DFT results

Task: estimate the r2SCAN result for alpha-MgSO4.
Answer: rigidity modulus 56 GPa and elastic modulus 134 GPa

Task: estimate the r2SCAN result for the SrMgSn (101) surface (Pnma).
Answer: electron work function 2.62 eV

Task: estimate the r2SCAN+U result for CaCu6O8 (Fm-3m).
Answer: maximum local magnetic moment 0.50 Bohr magnetons, magnetisation μ0M 0.24 T, abs(P(EF)) 100 % and min(E_non-FM) − EFM 5 meV per magnetic atom

In experiments on AgAlTe2 (I-42d), the volume is 29.31 Å³/atom (diffraction).
Q: What does r2SCAN+rVV10 give for AgAlTe2 (I-42d)?
A: The cell volume per atom is 30.2 Å³/atom.

Measurements on MgTiO3 (R-3) find a density of 3.91 g/cm³ (298 K).
Q: What does r2SCAN+rVV10 give for ilmenite-type MgTiO3?
A: The density is 3.93 g/cm^3, the energy above the convex hull of competing phases is -28 meV/atom and the cohesive energy per atom is 6.35 eV/atom.

Q: What does r2SCAN give for MnFe5Al6 (P4/mmm)?
A: The rigidity modulus is 73 GPa and the elastic modulus is 186 GPa.

Task: estimate the r2SCAN result for Na4PbO4 (P-1).
Answer: rigidity modulus 23 GPa and elastic modulus 59 GPa

Q: What does r2SCAN give for LiGd4CuO8 (Cmmm)?
A: The formation energy per atom is -3.01 eV/atom.

Task: estimate the r2SCAN result for the Nb2Cr2C3 (31-1) surface (C2/m).
Answer: surface energy γ 1.90 J/m^2

Task: estimate the r2SCAN+rVV10 result for LuPdGa (Pnma).
Answer: rigidity modulus 33 GPa and elastic modulus 92 GPa

Q: What does r2SCAN+rVV10 with independent particles and HSE06's gap, where absorption reaches 1 per μm give for Ca3AlAs3 (Pnma) (remark: 0.55 eV above the gap)?
A: The threshold energy hν for an absorption coefficient of 1 per micron is 1.87 eV.

Task: estimate the r2SCAN with the coupling to phonons result for TmPt7Sn2 (I4/mmm).
Answer: r2SCAN Sommerfeld coefficient 12.27 mJ/(mol K²)

Q: What does r2SCAN+DMFT at 600 K with no U on the anions, paramagnetic, from the conductivity under 0.5 eV give for Ti4O5 (P4/n) (double counting: following, bands: r2scan, kelvin: 600, wavelength: 5000)?
A: The DMFT plasma energy from the partial conductivity sum rule with a cutoff of 0.5 eV is 3.60 eV.

Measurements on BaCu2S2 (α, Pnma) find a band gap of 2.3 eV.
Q: What does HSE06 give for BaCu2S2 (I4_1/amd)?
A: The calculated VBM–CBM gap is 2.71 eV.

Task: estimate the r2SCAN result for MgO (Fm-3m).
Answer: lattice thermal conductivity along the most conductive direction at 300 K (BTE, r2SCAN) 58.15 W/m-K

Task: estimate the HSE06 result for Mg3Nb2O8 (Cmce).
Answer: calculated VBM–CBM gap 6.11 eV

Q: What does r2SCAN give for Cd2SiO4 (Pnma)?
A: The density is 4.85 g/cm^3, the energy above the convex hull of competing phases is 47 meV/atom and the cohesive energy per atom is 4.62 eV/atom.

Q: What does r2SCAN give for the (11-24) surface of TaVB4 (P6/mmm)?
A: The surface energy γ is 2.14 J/m^2.

In experiments on ZnS0.5Te0.5 (alloy), the band gap is 2.36 eV.
Task: estimate the HSE06 result for Zn2TeS (I-42d).
Answer: calculated VBM–CBM gap 2.51 eV

Task: estimate the r2SCAN, with independent particles result for CaGa (Cmcm).
Answer: optical constant k of the film at 365 nm 2.30 and Re(ñ) of the film at 365 nm 1.32

Q: What does r2SCAN+rVV10 give for HfZr2N4 (Cmcm)?
A: The cell volume per atom is 12.1 Å³/atom.

Q: What does Boltzmann equation in the hybrid HSE06 give for Mg2ZnTe3 (Cc)?
A: The lattice thermal conductivity anisotropy κ_max/κ_min at 300 K (HSE06) is 1.12, the κL along the lowest-κL direction (HSE06, 300 K) is 10.19 W/m-K, the HSE06 average phonon linewidth-to-frequency ratio at 300 K is 0.9 % and the HSE06-BTE ⟨κl⟩ at 300 K is 10.67 W/m-K.

Q: What does r2SCAN+rVV10 give for the Pt2Mo-type MoNi2 (001) surface (non-spin-polarized)?
A: The surface energy γ is 3.22 J/m^2.

Task: estimate the HSE06, of the electrons alone, at long wavelengths result for Ba8In8O19 (Cm).
Answer: birefringence 0.047 and index of refraction (n) 2.022